orthorhombic TaNi<sub>2</sub>Pt [Pmn2<sub>1</sub>, No. 31] / r2SCAN meta-GGA / average volume per atom: 13.2 Å^3/atom
orthorhombic Tl<sub>3</sub>GeO<sub>6</sub> [Cmc2<sub>1</sub>, No. 36] / r2SCAN meta-GGA / average volume per atom: 14.2 Å^3/atom
NaLiTa2O4 [P-3m1] / r2SCAN meta-GGA / average volume per atom: 10.1 Å^3/atom
rhombohedral ScNb<sub>2</sub>MoC<sub>3</sub>H [R3m, No. 160] / DFT (PBEsol) / average volume per atom: 10.8 Å^3/atom
hexagonal SrB<sub>2</sub>O<sub>4</sub> [P6<sub>3</sub>/mcm, No. 193] / r2SCAN+rVV10 / average volume per atom: 15.9 Å^3/atom [experiment: SrB2O4 (Pbcn): volume 12.26 Å³/atom (293 K, diffraction)]
cubic Zr<sub>8</sub>N<sub>7</sub> [Fm-3m, No. 225] / r2SCAN meta-GGA / average volume per atom: 12.9 Å^3/atom
orthorhombic CaLaAgSeS<sub>2</sub> [Imm2, No. 44] / r2SCAN meta-GGA / average volume per atom: 25.0 Å^3/atom
Cu37Ga9Si6 [P3] / r2SCAN meta-GGA / average volume per atom: 12.3 Å^3/atom
tetragonal TaNb<sub>5</sub>Ga<sub>2</sub> [P-4m2, No. 115] / r2SCAN meta-GGA / average volume per atom: 17.2 Å^3/atom
monoclinic TlInF<sub>6</sub> [P2<sub>1</sub>/m, No. 11] / r2SCAN meta-GGA / average volume per atom: 12.0 Å^3/atom
monoclinic RhIr<sub>2</sub> [C2/m, No. 12] / HSE06 hybrid DFT / average volume per atom: 13.8 Å^3/atom
Ti6Ru6AsP5 [Imm2] / r2SCAN meta-GGA / average volume per atom: 13.9 Å^3/atom
monoclinic Cd<sub>2</sub>Sn<sub>2</sub>Sb<sub>3</sub>As [C2, No. 5] / HSE06+D3 / average volume per atom: 31.5 Å^3/atom
orthorhombic Nb<sub>3</sub>ZnN [Cmcm, No. 63] / r2SCAN meta-GGA / average volume per atom: 14.4 Å^3/atom
CaC6 [R-3m] / r2SCAN meta-GGA / average volume per atom: 10.3 Å^3/atom
orthorhombic Mg<sub>3</sub>GeSe<sub>4</sub> [Cmmm, No. 65] / r2SCAN meta-GGA / average volume per atom: 21.1 Å^3/atom
orthorhombic La<sub>3</sub>RuN<sub>4</sub>S [Pnma, No. 62] / r2SCAN meta-GGA / average volume per atom: 17.3 Å^3/atom
monoclinic Ba<sub>3</sub>Al<sub>6</sub>Ge<sub>2</sub>O<sub>16</sub> [C2, No. 5] / r2SCAN meta-GGA / average volume per atom: 15.5 Å^3/atom
orthorhombic In<sub>3</sub>SbTe<sub>2</sub> [Immm, No. 71] / r2SCAN meta-GGA / average volume per atom: 29.4 Å^3/atom
Ca4MgIr [F-43m] / r2SCAN meta-GGA / average volume per atom: 30.1 Å^3/atom
hexagonal Ni<sub>2</sub>FeS<sub>3</sub> [P6<sub>3</sub>/mcm, No. 193] / r2SCAN meta-GGA / average volume per atom: 14.6 Å^3/atom
Li4C4Bi [P-3m1] / r2SCAN meta-GGA / average volume per atom: 14.2 Å^3/atom
trigonal NiAs<sub>2</sub>O<sub>6</sub> [P-31m, No. 162] / r2SCAN+U / average volume per atom: 9.8 Å^3/atom
LiGaGeSi4As2 [R3m] / r2SCAN+rVV10 / average volume per atom: 21.1 Å^3/atom
triclinic CuCo<sub>4</sub>O<sub>5</sub> [P-1, No. 2] / r2SCAN+U+rVV10 / average volume per atom: 9.6 Å^3/atom
cubic Ca<sub>2</sub>Al<sub>3</sub>O<sub>6</sub> [I-43m, No. 217] / r2SCAN meta-GGA / average volume per atom: 16.5 Å^3/atom
rhombohedral Rb<sub>8</sub>AuIn<sub>11</sub> [R-3c, No. 167] / r2SCAN meta-GGA / average volume per atom: 40.5 Å^3/atom
monoclinic CrWO<sub>4</sub> [C2/m, No. 12] / r2SCAN meta-GGA / average volume per atom: 10.4 Å^3/atom
rhombohedral Zn<sub>2</sub>Ni<sub>3</sub>O<sub>8</sub> [R-3m, No. 166] / r2SCAN+U / average volume per atom: 9.9 Å^3/atom
Cs2SrO2 [Pbcn] / r2SCAN meta-GGA / average volume per atom: 26.7 Å^3/atom
monoclinic Na<sub>3</sub>LiBe<sub>2</sub>F<sub>8</sub> [P2<sub>1</sub>/c, No. 14] / r2SCAN meta-GGA / average volume per atom: 10.8 Å^3/atom
Rb2Li2Mg3H3F7 [Immm] / r2SCAN+rVV10 / average volume per atom: 11.7 Å^3/atom